DFT results

| Formula | Space group | Case | Functional | Computed band gap [eV] | experiment |
|---|---|---|---|---|---|
| AsCSb2Zr4 | - | (11-20) film, about 7 Å thick, with Sn for the outermost Sb | HSE03 | 0.0 | - |
| Ta4RhCo | P4/mcc | (101) surface, 5.8 Å film | DFT-r2SCAN | 0.0 | - |
| Ag3LiO6Ru2 | C2/m, #12 | (010) slab, 13.3 Å film | DFT-r2SCAN | 0.0 | bulk Ag3LiO6Ru2 (C2/m): band gap 0.1 eV (powder, optical conductivity) |
| Mg3Si2 | - | (100) film, about 8 Å thick, with Zn for the outermost Mg | DFT-r2SCAN | 0.0 | - |
| CdS3Zn2 | P31m, #157 | - | r²SCAN+D3(BJ)-ATM | 2.2 | - |
| cadmium germanium phosphide (CdGeP2) | Cm, #8 | - | DFT-HSE06 | 0.0 | CdGeP2 (chalcopyrite, I-42d): band gap 1.8 eV (298 K) |
| Pt2Ta | I4/mmm, #139 | (001) slab, 8.4 Å film | DFT-PBEsol | 0.0 | - |
| Al3Ca3NiSi2 | P-62m, #189 | - | DFT-HSE06 | 0.0 | - |
| Pt5Rh | Cmmm, #65 | (100) slab, 9.7 Å film | DFT-HSE06 | 0.0 | - |
| CoP2W | P6_3/mmc, #194 | (11-20) slab, 8.2 Å film | N12 | 0.0 | - |
| Al2Ba2Zn | Immm, #71 | (010) slab, 10.3 Å film | DFT-HSE06 | 0.0 | - |
| Ga2MoTi3 | P4/mmm, #123 | (110) slab, 6.8 Å film | DFT-HSE06 | 0.0 | - |
| Au2PdSb2Sn2 | C2/m, #12 | - | HISS+SOC | 0.0 | - |
| AuBi2Ca | P4/nmm, #129 | - | DFT-r2SCAN | 0.0 | - |
| BaHg2 | Imma, #74 | (110) slab, 10.8 Å film | WC | 0.0 | - |
| Cr3VW2 | P4/mmm, #123 | - | TASK | 0.0 | - |
| Al4CuPt | C2/m, #12 | (001) slab, 14.1 Å film | DFT-r2SCAN | 0.0 | - |
| In3Sr2 | Fdd2, #43 | (100) slab, 11.3 Å film | DFT-PBEsol | 0.0 | - |
| SnGe5SSe5 | Pm | - | HSEsol | 0.4 | - |
| CGeSi | Cm, #8 | (010) slab, 8.3 Å film | DFT-HSE06 | 0.0 | - |
| PdIn | C2/m | - | DFT-HSE06 | 0.0 | PdIn (B2, Pm-3m): band gap 0 eV (a metal, no gap) |
| CuHfNS | R-3m, #166 | - | HSE12 | 2.2 | - |
| BeCdSSe | P3m1 | (11-20) surface, 17.1 Å film | DFT-HSE06 | 2.3 | - |
| GeTi3 | Cmcm, #63 | - | r²SCAN+SOC | 0.0 | - |